Computed values

With PBEsol, we obtain for cubic tin monophosphide a DOS near E_F (about ±0.2 eV) of 0.316 states/eV per atom, a mean carrier speed at the Fermi energy of 14.05 10⁵ m/s and a relative total energy (P-3m1 phase taken as zero) of -68.21 meV per atom.
Calculations on WSiC2 (space group R3m) (+0.75% uniaxial strain along [0001]) with PBE+SOC yield a DOS near E_F (about ±0.2 eV) of 0.374 states/eV per atom and a mean carrier speed at the Fermi energy of 3.378 10⁵ m/s.
With PW91, we obtain for TiWCN (space group R3m, #160) a DOS near E_F (about ±0.2 eV) of 0.343 states/eV per atom and a mean carrier speed at the Fermi energy of 6.047 10⁵ m/s.
In experiments on AuZn (Pm-3m), the C11 is 147.4 GPa (single crystal, experiment) and the C12 is 133.9 GPa (single crystal, experiment). With r2SCAN, we obtain for B2 AuZn (space group Pm-3m) a DOS near E_F (about ±0.2 eV) of 0.226 states/eV per atom, a mean carrier speed at the Fermi energy of 15.89 10⁵ m/s, a Hill-averaged shear modulus G_H of 24.32 GPa, an isotropic Young's modulus in the Voigt–Reuss–Hill (VRH) scheme of 68.85 GPa, a single-crystal elastic constant C11 of 145.3 GPa and a single-crystal elastic constant C12 of 131.1 GPa.
With WC, we obtain for HfZr intermetallic (space group P-6m2, #187) (-1.5% biaxial strain parallel to (0001)) a DOS near E_F (about ±0.2 eV) of 1.010 states/eV per atom and a mean carrier speed at the Fermi energy of 3.153 10⁵ m/s.
Calculations on Pb₃Ge₅ (lead germanide) (space group P3m1, #156) (using the Sn₃Ge₅ cell parameters) with PBEsol yield a DOS near E_F (about ±0.2 eV) of 0.146 states/eV per atom.
Calculations on LiNbSO (space group Pmm2, #25) (uniaxial [100] strain of -1.6%) with PBEsol yield a DOS near E_F (about ±0.2 eV) of 0.302 states/eV per atom and a mean carrier speed at the Fermi energy of 2.832 10⁵ m/s.
With revPBE, we obtain for PtNiGe2 (space group Pmc21) (+2.4% uniaxial strain along [010]) a DOS near E_F (about ±0.2 eV) of 0.302 states/eV per atom.
With LDA, we obtain for 1T-tantalum disulfide a DOS near E_F (about ±0.2 eV) of 0.483 states/eV per atom and a mean carrier speed at the Fermi energy of 5.417 10⁵ m/s.
With r2SCAN, we obtain for Ga₄As₃ (gallium arsenide) (space group R-3m, #166) a DOS near E_F (about ±0.2 eV) of 0.374 states/eV per atom.
Calculations on CaAl₂Si₂ (calcium aluminum silicide) (space group P-3m1, #164) (+1% biaxial strain parallel to (0001)) with PBEsol+D3 yield a DOS near E_F (about ±0.2 eV) of 0.155 states/eV per atom, an E_strain of 2.127 meV per atom and an avg. in-plane stress (+ = tension) of 1.606 GPa.
Calculations on Bi₂TiAlO₆ (bismuth titanium aluminum oxide) (space group R3, #146) with PBEsol yield a DOS near E_F (about ±0.2 eV) of 0.332 states/eV per atom.
Calculations on In (indium) (space group Im-3m, #229) with PBEsol yield a DOS near E_F (about ±0.2 eV) of 0.462 states/eV per atom and a mean carrier speed at the Fermi energy of 15.13 10⁵ m/s.
Calculations on B27 titanium monosilicide (under +1.2% shear between [100] and [010]) with PBE yield a DOS near E_F (about ±0.2 eV) of 0.315 states/eV per atom, an E_strain of 0.985 meV per atom and a shear stress τ of 1.762 GPa.
With LDA, we obtain for Sc₃PbC (scandium lead carbide) (space group Pm-3m, #221) a DOS near E_F (about ±0.2 eV) of 0.501 states/eV per atom.
With r2SCAN, we obtain for Au2Bi (space group Fd-3m) a DOS near E_F (about ±0.2 eV) of 0.234 states/eV per atom, a Hill-averaged shear modulus G_H of 21.55 GPa, an isotropic Young's modulus in the Voigt–Reuss–Hill (VRH) scheme of 60.73 GPa, a single-crystal elastic constant C11 of 136.2 GPa, a single-crystal elastic constant C12 of 98.59 GPa and a single-crystal elastic constant C44 of 23.62 GPa.
Calculations on V₄CN₃ (space group Cmmm, #65) with r2SCAN yield a DOS near E_F (about ±0.2 eV) of 0.745 states/eV per atom.
Calculations on HfZr₂N₃ (hafnium zirconium nitride) (space group I4/mmm, #139) with PBEsol yield a DOS near E_F (about ±0.2 eV) of 0.307 states/eV per atom.
In the lab, Mn3ZnN (Pm-3m) shows an ordered moment of 0.617 μB (cubic, for Mn, 4.2 K, Mn I site). Calculations on Mn₃ZnN (manganese zinc nitride) (space group Pm-3m, #221) with r2SCAN (remark: not the ground state) yield a DOS near E_F (about ±0.2 eV) of 0.471 states/eV per atom, a spin polarization near E_F of -27.76 % and a largest single-site spin moment (m_max) of 3.210 Bohr magnetons.
Calculations on TiTaB₂ (titanium tantalum boride) (space group R-3m, #166) with LDA (VWN) yield a DOS near E_F (about ±0.2 eV) of 0.368 states/eV per atom and a mean carrier speed at the Fermi energy of 6.519 10⁵ m/s.
With PBE+D3(BJ), we obtain for CdZn3O4 (space group P4mm) a DOS near E_F (about ±0.2 eV) of 0.070 states/eV per atom.
With PBEsol, we obtain for Zr₃MoN₄ (zirconium molybdenum nitride) (space group Cmmm, #65) ([010] axis strained by +1.5%, remaining dimensions unchanged) a DOS near E_F (about ±0.2 eV) of 0.311 states/eV per atom, an E_strain of 4.617 meV per atom and a uniaxial stress (tension positive) of 8.587 GPa.
Calculations on VNbO₄ (vanadium niobium oxide) (space group I-4m2, #119) with r2SCAN yield a DOS near E_F (about ±0.2 eV) of 0.276 states/eV per atom, a spin polarization near E_F of 83.73 % and a largest single-site spin moment (m_max) of 1.785 Bohr magnetons.
In experiments on FePt (P4/mmm), the ordered moment is 2.8 μB (for Fe, by neutron diffraction, on a bulk sample). Calculations on L10 iron platinum with PBEsol yield a DOS near E_F (about ±0.2 eV) of 0.642 states/eV per atom, a mean carrier speed at the Fermi energy of 5.172 10⁵ m/s, a spin polarization near E_F of -35.55 %, a largest single-site spin moment (m_max) of 2.841 Bohr magnetons and a relative energy E_rel vs. the CsCl-type polymorph of -196.2 meV per atom.